compound & space group & case & method & remark & result & experiment \\
\hline
InGa$_{2}$Al$_{3}$As$_{6}$ & P3m1 & +1.5% (0001) biaxial strain & TASK & - & computed smallest direct gap 1.348 eV & - \\
TiMoGeSi3 & C2 & - & DFT-HSE06 & doubtful: it includes the strain energy of another functional's geometry & formation energy -0.45 eV per atom & - \\
BBr3 & P63/m & - & PET-OMAD-S+D3(BJ) (machine-learned potential) & - & volume 27.5 Å³ per atom & volume = 30.65 Å³/atom (diffraction) \\
Sr6Ca2N4Se & R3m & +1.6% biaxial strain in the (0001) plane, other dimensions held & r2SCANh & - & computed band gap 0.91 eV & - \\
SrHgSn & P6$_{3}$mc & - & DFT-PBEsol & without LO-TO splitting & highest zone-center phonon 139 cm⁻¹ & - \\
Pb$_{6}$S$_{2}$Te$_{3}$Se & Amm2 & - & DFT-r2SCAN & - & computed band gap 0.63 eV & - \\
MgIn2SeSTe2 & P1 & - & RS-DDH & - & computed smallest direct gap 2.033 eV & - \\
TaF4 & I4/mmm & -1% biaxial strain in the (001) plane & r2SCAN+D3(BJ) & - & lattice constant a 4.024 Å; lattice constant c 7.872 Å; density 6.694 g/cm³; mean distance to the nearest neighbour 1.936 Å; shortest distance from F to its first shell of neighbours 1.885 Å; longest distance from F to its first shell of neighbours 2.012 Å & - \\
Ti$_{2}$CO & R3m & - & DFT-PBEsol & - & elastic Debye temperature 831.3 K & - \\
CsCl-type titanium monoaluminide & - & - & TPSS & - & density of states within about 0.2 eV of the Fermi level 1.080 states/eV per atom; mean Fermi velocity 2.830 10⁵ m/s & - \\
Gd$_{3}$GaO & Pm$\bar{3}$m & - & DFT-HSE06 & not the ground state & magnetic moment 4.50 μB per atom & - \\
CeAu2Cd & Fm-3m & - & DFT-PBEsol & - & volume 21.2 Å³ per atom & - \\
B$_{7}$N$_{2}$P$_{4}$As & R3m & - & DFT-PBEsol & - & hole mass (harmonic mean over directions) 0.335 m_e; shear modulus (Hill average) 129.8 GPa; Young's modulus (Hill average) 316.0 GPa; elastic constant C11 330.9 GPa; elastic constant C12 139.3 GPa & - \\
Na$_{4}$BaP$_{2}$ & R$\bar{3}$m & - & MVS & - & hole mass (harmonic mean over directions) 0.849 m_e & - \\
PtNi$_{2}$Al$_{3}$ & P4/mmm & - & DFT-PBEsol & - & formation energy -0.76 eV per atom & - \\
MnRuNiAl & F$\bar{4}$3m & uniaxial strain ∥ [001]: +2.25%, transverse dimensions constant & DFT-HSE06 & - & computed band gap 0.00 eV & - \\